Computed values

In the lab, Ba2ZnSb2 (Ibam) shows a = 7.192, b = 14.133, c = 6.96 Å (200 K, diffraction, on the paper's own axes). With DFT (PBEsol), we obtain for the barium zinc antimonide Ba2ZnSb2 (Ibam) a mass per unit volume of 5.598 g/cc, a mean NN distance of 2.983 Å, an a of 7.134 Å, a lattice constant b of 14.05 Å, a c lattice constant of 6.910 Å and a mean distance d_avg of the 2 nearest atoms from the Sb site of 2.756 Å. Calculations on damiaoite (PtIn2) with DFT (PBE) yield a lowest zone-center optical phonon frequency (negative if imaginary) of 125.9 cm⁻¹. Calculations on the lanthanum zirconium oxide La4Zr3O12 (R-3) (+0.5% biaxial strain in the (0001) plane) with DFT (PBEsol) yield an a of 5.834 Å, a c lattice constant of 26.26 Å, a mass per unit volume of 6.574 g/cc, a mean NN distance of 2.145 Å, a minimum distance from Zr to its nearest neighbors of 2.053 Å and a maximum distance from Zr to its first-shell neighbors of 2.166 Å. With MACE-MPA-0+D3(BJ) (machine-learned potential), we obtain for the lead aluminum zirconium oxide PbAl2ZrO6 (R32) a lowest zone-center optical phonon frequency (negative if imaginary) of -245.0 cm⁻¹. Calculations on ordered Ge0.5Si0.5O2 (Cmmm) with DFT (r2SCAN) yield a cell volume per atom of 8.5 Å³/atom. Calculations on Nb2O5 (diniobium pentoxide) (Pmmn) with DFT (PBEsol) yield a maximum distance from O to its first-shell neighbors of 2.192 Å. Calculations on an ultrathin sheet of ZrS2 (zirconium disulphide) with PW91 yield a theoretical minimum direct energy gap of 1.690 eV. Calculations on rock-salt zirconium(III) nitride with optB86b-vdW yield a density of states N(E) averaged over approximately E_F ± 0.2 eV of 0.333 states/eV per atom and a mean Fermi speed of 10.20 10⁵ m/s.